## InGaAsP (space group P3m1)
DFT (PBE) results
density: 4.804 g/cm³
mean distance to the nearest neighbour: 2.465 Å
lattice constant a: 4.129 Å
lattice constant c: 6.799 Å
mean distance from the P site to its 4 nearest neighbours: 2.513 Å

## monoclinic ZnSiO3 (space group Cm)
DFT (PBEsol) results
density: 4.722 g/cm³
mean distance to the nearest neighbour: 1.742 Å
lattice constant a: 11.94 Å
lattice constant b: 2.812 Å
lattice constant c: 6.216 Å
β of the conventional cell: 107.5 °
experiment: ZnSiO3 (amorphous): density = 3.86 g/cm³ (glass)

## rock-salt ZnTe (space group Fm-3m)
DFT (PBE) results
density: 6.723 g/cm³
mean distance to the nearest neighbour: 2.878 Å
lattice constant a: 5.755 Å
mean distance from the Zn site to its 6 nearest neighbours: 2.878 Å
experiment: ZnTe (F-43m): density = 5.51 g/cm³ (300 K)

## monoclinic TiSnO4 (space group C2)
DFT (PBEsol) results
density: 2.708 g/cm³
mean distance to the nearest neighbour: 1.860 Å
lattice constant a: 10.12 Å
lattice constant b: 5.827 Å
lattice constant c: 9.590 Å
β of the conventional cell: 90.79 °

## orthorhombic Ga2Al2NAs3 (space group Amm2)
DFT (PBEsol) results
density: 4.658 g/cm³
mean distance to the nearest neighbour: 2.214 Å
lattice constant a: 3.743 Å
lattice constant b: 7.644 Å
lattice constant c: 10.77 Å
mean distance from the N site to its 4 nearest neighbours: 2.085 Å

## trigonal ordered Zn0.875Cd0.125S (space group P3m1)
DFT (PBE) results
density: 4.108 g/cm³
mean distance to the nearest neighbour: 2.369 Å
lattice constant a: 7.781 Å
lattice constant c: 6.373 Å
mean distance from the Cd site to its 4 nearest neighbours: 2.523 Å

## rhombohedral CoAlO3 (space group R-3)
DFT (PBE) results
density: 5.049 g/cm³
mean distance to the nearest neighbour: 1.881 Å
lattice constant a: 4.838 Å
lattice constant c: 13.04 Å
mean distance from the Co site to its 5 nearest neighbours: 1.930 Å

## Ag4In7Sn (space group P-43m)
DFT (PBE) results
density: 7.514 g/cm³
mean distance to the nearest neighbour: 2.895 Å
lattice constant a: 6.689 Å
mean distance from the Ag site to its 8 nearest neighbours: 2.896 Å

## hexagonal ZnSnN2 (space group P-6m2)
PBE+D3(BJ) results
density: 5.925 g/cm³
mean distance to the nearest neighbour: 1.994 Å
lattice constant a: 3.453 Å
lattice constant c: 5.757 Å
mean distance from the Sn site to its 3 nearest neighbours: 1.994 Å

## trigonal Sc2GaN3 (space group P-3m1)
DFT (PBE) results
density: 5.093 g/cm³
mean distance to the nearest neighbour: 2.214 Å
lattice constant a: 3.151 Å
lattice constant c: 15.29 Å
mean distance from the Ga site to its 6 nearest neighbours: 2.185 Å

## A15 Nb3Ga
DFT (PBE) results
density: 8.326 g/cm³
mean distance to the nearest neighbour: 2.666 Å
lattice constant a: 5.180 Å
mean distance from the Ga site to its 12 nearest neighbours: 2.896 Å
experiment: a = 5.17 Å (annealed)

## orthorhombic ScBa2Cu3O7 (space group Pmmm)
DFT (PBEsol) results
density: 6.292 g/cm³
mean distance to the nearest neighbour: 2.053 Å
lattice constant a: 3.740 Å
lattice constant b: 3.838 Å
lattice constant c: 11.44 Å
mean distance from the Sc site to its 8 nearest neighbours: 2.292 Å

## trigonal TiPd6Ge3Si3 (space group P3m1)
DFT (PBE) results
remark: not the ground state
density: 7.938 g/cm³
mean distance to the nearest neighbour: 2.528 Å
lattice constant a: 5.516 Å
lattice constant c: 7.847 Å
mean distance from the Pd site to its 10 nearest neighbours: 2.683 Å

## orthorhombic CrSn2 (space group Fddd)
DFT (PBE) results
remark: not the ground state
density: 8.065 g/cm³
mean distance to the nearest neighbour: 2.777 Å
lattice constant a: 5.443 Å
lattice constant b: 9.510 Å
lattice constant c: 18.42 Å
mean distance from the Cr site to its 10 nearest neighbours: 2.798 Å
experiment: a = 5.424, b = 9.428, c = 18.47 Å (diffraction, on the paper's own axes)

## hexagonal HfN (space group P63/mmc)
DFT (PBEsol) results
density: 13.51 g/cm³
mean distance to the nearest neighbour: 2.283 Å
lattice constant a: 3.120 Å
lattice constant c: 5.613 Å
mean distance from the Hf site to its 6 nearest neighbours: 2.283 Å
experiment: HfN (Fm-3m): density = 14 g/cm³

## ZnS (space group P3m1)
PBE+D3(BJ) results
density: 3.119 g/cm³
mean distance to the nearest neighbour: 2.229 Å
lattice constant a: 3.857 Å
lattice constant c: 4.026 Å
shortest distance from Zn to another atom: 2.229 Å
experiment: ZnS (phase not stated): density = 4.05 g/cm³

## orthorhombic Ta2O5 (space group Pbam)
DFT (PBEsol) results
density: 6.018 g/cm³
mean distance to the nearest neighbour: 1.864 Å
lattice constant a: 5.709 Å
lattice constant b: 11.95 Å
lattice constant c: 3.574 Å
shortest distance from Ta to another atom: 1.821 Å
experiment: Ta2O5 (phase not stated): density = 7.93 g/cm³ (298 K)

## trigonal TaSSe (space group P3m1)
PBE+D3(BJ) results
density: 8.194 g/cm³
mean distance to the nearest neighbour: 2.510 Å
lattice constant a: 3.385 Å
lattice constant c: 5.963 Å
mean distance from the Ta site to its 6 nearest neighbours: 2.530 Å

## monoclinic ZrGeSi2O8 (space group Pm)
DFT (PBE) results
density: 4.974 g/cm³
mean distance to the nearest neighbour: 1.855 Å
lattice constant a: 4.435 Å
lattice constant b: 2.895 Å
lattice constant c: 9.049 Å
β of the conventional cell: 90.01 °

## tetragonal BaNbMnP2 (space group I-4m2)
DFT (PBEsol) results
density: 5.723 g/cm³
mean distance to the nearest neighbour: 2.615 Å
lattice constant a: 3.895 Å
lattice constant c: 13.28 Å
mean distance from the P site to its 4 nearest neighbours: 2.439 Å

## In3NPAs (space group P3m1)
DFT (PBE) results
density: 5.404 g/cm³
mean distance to the nearest neighbour: 2.400 Å
lattice constant a: 4.046 Å
lattice constant c: 10.06 Å
mean distance from the In site to its first shell of neighbours: 2.466 Å

## trigonal HfMoTiN3 (space group P3m1)
DFT (PBEsol) results
density: 9.909 g/cm³
mean distance to the nearest neighbour: 2.151 Å
lattice constant a: 3.068 Å
lattice constant c: 7.488 Å
mean distance from the Mo site to its 6 nearest neighbours: 2.176 Å

## Na2LiScF6 (space group Fm-3m)
DFT (PBEsol) results
density: 2.845 g/cm³
mean distance to the nearest neighbour: 2.132 Å
lattice constant a: 7.908 Å
mean distance from the Sc site to its 6 nearest neighbours: 1.991 Å

## trigonal PdCo2Si6 (space group P-3m1)
DFT (PBEsol) results
density: 5.367 g/cm³
mean distance to the nearest neighbour: 2.290 Å
lattice constant a: 3.775 Å
lattice constant c: 9.848 Å
mean distance from the Pd site to its 8 nearest neighbours: 2.489 Å

## trigonal Cd5MgSe6 (space group P-3m1)
DFT (PBEsol) results
density: 6.699 g/cm³
mean distance to the nearest neighbour: 2.792 Å
lattice constant a: 3.954 Å
lattice constant c: 19.41 Å
mean distance from the Mg site to its 6 nearest neighbours: 2.752 Å

## tetragonal Zn2Cd3Sn3O8 (space group P4mm)
PBE+D3(BJ) results
density: 6.147 g/cm³
mean distance to the nearest neighbour: 2.166 Å
lattice constant a: 4.025 Å
lattice constant c: 15.88 Å
mean distance from the Zn site to its 4 nearest neighbours: 2.061 Å

## In3Al3N4As2 (space group P3m1)
PBE+D3(BJ) results
density: 5.598 g/cm³
mean distance to the nearest neighbour: 2.161 Å
lattice constant a: 3.166 Å
lattice constant c: 21.58 Å
mean distance from the As site to its first shell of neighbours: 2.926 Å

## Cd3HgZn2Te6 (space group Cm)
DFT (r2SCAN) results
density: 6.017 g/cm³
mean distance to the nearest neighbour: 2.731 Å
lattice constant a: 16.83 Å
lattice constant b: 4.517 Å
lattice constant c: 10.83 Å
β of the conventional cell: 106.0 °

## tetragonal Sn3ZnS2Se2 (space group I4/mmm)
DFT (PBE) results
density: 5.462 g/cm³
mean distance to the nearest neighbour: 2.774 Å
lattice constant a: 5.825 Å
lattice constant c: 11.54 Å
mean distance from the Sn site to its 6 nearest neighbours: 2.943 Å

## rhombohedral TaMo3N4 (space group R-3m)
DFT (PBE) results
density: 10.49 g/cm³
mean distance to the nearest neighbour: 2.174 Å
lattice constant a: 3.075 Å
lattice constant c: 30.43 Å
mean distance from the Mo site to its 6 nearest neighbours: 2.190 Å

## trigonal B5AlN6 (space group P31m)
DFT (PBE) results
density: 3.434 g/cm³
mean distance to the nearest neighbour: 1.596 Å
lattice constant a: 4.615 Å
lattice constant c: 4.328 Å
mean distance from the B site to its 4 nearest neighbours: 1.593 Å

## tetragonal ordered Sn0.5Si0.5C (space group P-4m2)
DFT (PBEsol) results
density: 5.510 g/cm³
mean distance to the nearest neighbour: 1.981 Å
lattice constant a: 3.303 Å
lattice constant c: 4.717 Å
mean distance from the Sn site to its 4 nearest neighbours: 2.144 Å